DFT results

braggite PdPt3S4 was studied in r2SCAN+rVV10, where its hole effective mass in the heaviest direction equals 10.37 m0, its splitting between the top two valence bands at the VBM equals 0.00 eV, its closest approach in energy of the next band to the lowest conduction band in the vicinity of the CBM equals 1.22 eV, its minimum VB1–VB2 splitting over states near the VBM equals 0.00 eV and its mean effective mass m* of the heavier charge carrier equals 0.90 m0.
Within r2SCAN+rVV10, Na2BeSe2 in Ibam is found to have a net magnetic moment μ of 0.00 μB per atom.
ZnGaON in Pmc21 was studied in r²SCAN, where its hole effective mass in the heaviest direction equals 25.82 m0, its valence-band DOS effective mass equals 3.19 m0, its splitting between the top two valence bands at the VBM equals 0.31 eV, its minimum VB1–VB2 splitting over states near the VBM equals 0.08 eV and its mean effective mass m* of the heavier charge carrier equals 1.01 m0.
barium hexachloroplatinate(IV) in R-3, rhombohedral (temperature: 300) was studied in Boltzmann equation in PET-MAD, on a structure that the potential relaxed and DFT didn't, where its Tr(κL)/3 at room temperature (BTE, ML interatomic potential) equals 0.71 W/(m·K), its lattice thermal conductivity along the most conductive direction at room temperature from the Boltzmann transport equation with a machine-learned potential equals 1.16 W/(m·K), its smallest eigenvalue of κ_lat (ML potential, phonon BTE, T = 300 K) equals 0.49 W/(m·K), its ratio of maximum to minimum directional lattice thermal conductivity at room temperature from the Boltzmann transport equation with a machine learning interatomic potential equals 2.36, its average isotopically pure lattice thermal conductivity at room temperature (BTE, machine-learning potential) equals 0.76 W/(m·K) and its mode-averaged relative phonon linewidth ⟨Γ/ω⟩ (MLFF + BTE, 300 K) equals 4.4 %.
Within PBEsol, PdBeSi in F-43m is found to have a heat of formation of -0.27 eV atom⁻¹.
As measured, Cu2GaAlTe4 (alloy, I-42d) has a band gap of 1.65 eV (film, optical absorption). Cu2GaAlTe4 in I-4, tetragonal was studied in HSE06, where its calculated minimum direct band gap equals 1.68 eV, its density ρ equals 5.51 g/cm3 and its formation energy ΔEcp relative to the most competing phases equals 0 meV atom⁻¹.
Within r²SCAN, YAuC in P63/mmc, hexagonal is found to have a heat of formation of 0.10 eV atom⁻¹.
ordered Mg0.75Cd0.25 in I4/mmm, tetragonal was studied in r²SCAN, where its planar-surface αs equals 11 %, its −Re(ε)/Im(ε) at a wavelength of 300 nm equals 5.56, its reflectivity R(λ = 300 nm) equals 89 %, its T_vis (daylight, 10 nm thick film) equals 22 % and its difference in %R between polarizations (λ = 300 nm) equals 2 points.